Simulation summary

antiperovskite Sr3PN (Pm-3m)
functional: hybrid DFT (HSE06)
calculated minimum direct energy gap: 1.30 eV

Tl3SO4F (P-43m)
functional: hybrid DFT (HSE06)
calculated energy gap: 3.39 eV

BeRa2F6 (Fm-3m)
functional: DFT (r2SCAN)
magnetization M: 0.00 μ_B/atom

ellisite (Tl3AsS3) (R3m)
functional: DFT (r2SCAN)
ρ_calc: 6.72 g/cm³
ΔE vs. competing phases: 6 meV/atom
cohesive energy Ec: 2.97 eV/atom
experiment: density 7.1 g/cm³ (ellisite, synthetic)

AlCuLi (P-62m)
functional: DFT (r2SCAN)
E_form: -0.17 eV/atom

Nb2Be (I4/mcm)
functional: DFT (r2SCAN)
magnetization M: 0.00 μ_B/atom

LiAu2 (I4/mmm)
functional: DFT (r2SCAN)
magnetization M: 0.00 μ_B/atom

herzenbergite (stannous sulfide)
functional: vdW-DF3-opt2
average volume per atom: 24.4 Å3/atom
experiment: volume 24.31 Å³/atom (diffraction)

ZrHfSe4S2 (Pm)
functional: DD-r2SCANH with spin-orbit coupling
calculated energy gap: 1.17 eV

YbLa2S4 (I-42d), temperature: 300
functional: Boltzmann equation in r2SCAN
average lattice thermal conductivity at 300 K from the Boltzmann transport equation with r2SCAN: 1.30 W/mK

OsScKO6 (F-43m)
functional: DFT (r2SCAN)
ρ_calc: 5.04 g/cm³
ΔE vs. competing phases: 98 meV/atom
cohesive energy Ec: 5.26 eV/atom

CuHS (Pnma)
functional: r2SCAN+D4
magnetization M: 0.00 μ_B/atom